compound & space group & system & experimental value & theory & remark & result \\
\hline
hexagonal ordered W$_{0.5}$Mo$_{0.5}$SSe & P$\bar{6}$m2, no. 187 & - & - & PBE+D3(BJ) & - & compression modulus 61 GPa \\
wurtzite MgSe & P63mc & - & MgSe (Fm-3m): bulk modulus = 62.8 GPa (powder, energy-dispersive X-ray diffraction under pressure) & PBE+D3(BJ) & - & compression modulus 50 GPa \\
orthorhombic GeSc$_{2}$SeTe$_{3}$ & Imm2, no. 44 & - & - & DFT-PBEsol & - & lattice parameter a 5.709 Å; b 5.732 Å; cell parameter along the c axis 11.47 Å; density 5.524 g/cm3; mean NN distance 2.793 Å; shortest Sc–neighbor distance in the first coordination shell 2.672 Å \\
trigonal NbPtSSe$_{3}$ & P3m1, no. 156 & at the lattice parameters of VPtSSe$_{3}$ & - & DFT-PBE & - & average DOS within approximately ±0.2 eV of the Fermi level 0.519 states/eV per atom \\
hexagonal ordered AlIn$_{0.5}$Ga$_{0.5}$O$_{3}$ & P$\bar{6}$m2, no. 187 & - & - & DFT-PBE & - & density 4.962 g/cm3; mean NN distance 1.992 Å; lattice parameter a 3.276 Å; cell parameter along the c axis 12.04 Å; average of the 6 shortest interatomic distances from the Al site 2.087 Å \\
SrLaZnTaO6 & F-43m & - & - & DFT-PBE & without LO-TO splitting & highest phonon wavenumber at q = 0 (without LO–TO splitting) 827 cm^-1 \\
rhombohedral BiSb & R3m, no. 160 & - & - & HSE03 & doubtful: the gap is so narrow that the bands may be crossed or inverted & calculated band gap 0.05 eV \\
tetragonal MnRuPt$_{3}$Ni$_{3}$ & P4mm, no. 99 & (001) plane strained biaxially by +2% & - & DFT-PBE & - & magnetic moment per atom 0.98 μB/atom \\
monoclinic Ta$_{2}$NbWO$_{8}$ & P2/m, no. 10 & - & - & PET-MAD-S 1.6 (machine-learned potential) & - & Hill shear modulus 102.2 GPa; modulus of elasticity (Hill average) 270.5 GPa; Voigt-Reuss-Hill Poisson ratio ν$_{VRH}$ 0.324; polycrystalline longitudinal sound velocity 6.536 km/s; transverse wave speed c$_{T}$ in a polycrystalline solid 3.339 km/s; Θ$_{D}$ (elastic) 492.4 K \\
rhombohedral Ni$_{4}$AgCuSn$_{2}$ & R$\bar{3}$m, no. 166 & - & - & AM05 & - & calculated band gap 0.00 eV \\
trigonal ordered AlP$_{0.5}$As$_{0.5}$ & P3m1, no. 156 & - & - & DFT-PBE & - & volume 22.2 Å^3/atom \\
trigonal ordered Sc$_{0.25}$In$_{0.25}$Al$_{0.5}$N & P3m1, no. 156 & - & - & DFT (r2SCAN) & - & formation energy per atom -1.20 eV atom⁻¹ \\
tetragonal KCuO & I4/mmm, no. 139 & - & volume = 19.82 Å³/atom (diffraction) & SevenNet-0+D3(BJ) (machine-learned potential) & - & volume 19.2 Å^3/atom \\
monoclinic Cd$_{3}$Bi$_{2}$S$_{2}$Cl$_{8}$ & C2/m, no. 12 & - & - & PET-OMAD-S+D3(BJ) (machine-learned potential) & without LO-TO splitting & highest phonon wavenumber at q = 0 (without LO–TO splitting) 355 cm^-1 \\
orthorhombic PtCoNi$_{2}$B$_{2}$ & Fmm2, no. 42 & - & - & DFT-PBE & - & density 11.16 g/cm3; mean NN distance 2.169 Å; lattice parameter a 4.419 Å; b 7.238 Å; cell parameter along the c axis 7.312 Å; average of the 15 shortest interatomic distances from the Pt site 2.564 Å \\
MoSnS$_{4}$ & - & 2D sheet & - & HSEsol & - & calculated band gap 0.00 eV \\
Y2GaAlN4 & Cmmm & - & - & MACE-MPA-0+D3(BJ) (machine-learned potential) & - & energy per atom referenced to the P2/m atomic arrangement 116.1 meV atom⁻¹ \\
sulvanite-type Cu$_{3}$TaSe$_{4}$ & P$\bar{4}$3m, no. 215 & +2.4% uniaxial deformation along [111], cell otherwise fixed & - & PET-OMat-S (machine-learned potential) & - & strain energy 2.237 meV atom⁻¹; uniaxial stress (tension positive) 1.267 GPa \\
hexagonal YGa$_{2}$ & P6/mmm, no. 191 & - & - & DFT-PBEsol & without LO-TO splitting & highest phonon wavenumber at q = 0 (without LO–TO splitting) 275 cm^-1 \\
trigonal Cr$_{3}$O & P$\bar{3}$1c, no. 163 & +1.2% [0001] uniaxial strain & - & CHGNet 0.3.0 (machine-learned potential) & - & volume 10.1 Å^3/atom \\
tetragonal PtNiSi$_{2}$ & P4mm, no. 99 & +2% [100] uniaxial strain & - & DFT-PBEsol & - & volume 13.0 Å^3/atom \\
tetragonal PbHfO$_{2}$S & P4/mmm, no. 123 & - & - & rev-vdW-DF2 & - & average electron effective mass 0.18 m₀ \\
monoclinic Nb$_{2}$O$_{5}$ & P2/m, no. 10 & - & formation enthalpy = -454 kcal/mol (high-temperature form, 298 K) & DFT-PBE & doubtful: it includes the strain energy of another functional's geometry & formation energy per atom -2.65 eV atom⁻¹ \\
rhombohedral Hf$_{2}$ZrNbO$_{8}$ & R3m, no. 160 & at the lattice parameters of Hf$_{2}$ZrGeO$_{8}$ & - & DFT (r2SCAN) & doubtful & average DOS within approximately ±0.4 eV of the Fermi level 0.323 states/eV per atom \\
trigonal GeSiCSn & P3m1, no. 156 & (0001) plane strained biaxially by +0.8% & - & hybrid DFT (HSE06) & doubtful: the step to a band edge, which was taken from another method's bands, may not hold here & calculated band gap 0.00 eV \\
trigonal Pt$_{2}$Al$_{3}$ & P$\bar{3}$m1, no. 164 & P = 8 GPa & - & DFT-PBE & - & average DOS within approximately ±0.2 eV of the Fermi level 0.167 states/eV per atom \\
cubic SrF$_{2}$ & Fm$\bar{3}$m, no. 225 & - & - & hybrid DFT (HSE06) & - & calculated minimum direct energy gap 9.171 eV \\
monoclinic ordered GeS$_{0.5}$Te$_{0.5}$ & Cm, no. 8 & (100) plane strained biaxially by -1.5% & - & DFT (LDA) & - & calculated band gap 0.39 eV \\
trigonal MnSnN$_{2}$ & P3m1, no. 156 & - & - & rev-vdW-DF2 & - & lattice parameter a 3.150 Å; cell parameter along the c axis 6.852 Å; density 5.688 g/cm3; mean NN distance 1.930 Å; shortest N–neighbor distance in the first coordination shell 1.825 Å; longest N–X distance (X = first-shell neighbor) 1.871 Å \\
rhombohedral HfZr$_{3}$WC$_{5}$ & R3m, no. 160 & +3% [11$\bar{2}$0] uniaxial strain & - & DFT-PBEsol & - & calculated band gap 0.00 eV \\
rhombohedral WSiC$_{2}$ & R3m, no. 160 & - & - & DFT-PBEsol & - & average DOS within approximately ±0.2 eV of the Fermi level 0.394 states/eV per atom; Fermi-surface average of v$_{F}$ 3.428 10⁵ m/s \\
cubic ordered Sr$_{0.25}$Ca$_{0.75}$F$_{2}$ & Pm$\bar{3}$m, no. 221 & +2% [111] uniaxial strain & - & DFT-PBEsol & - & volume 14.1 Å^3/atom \\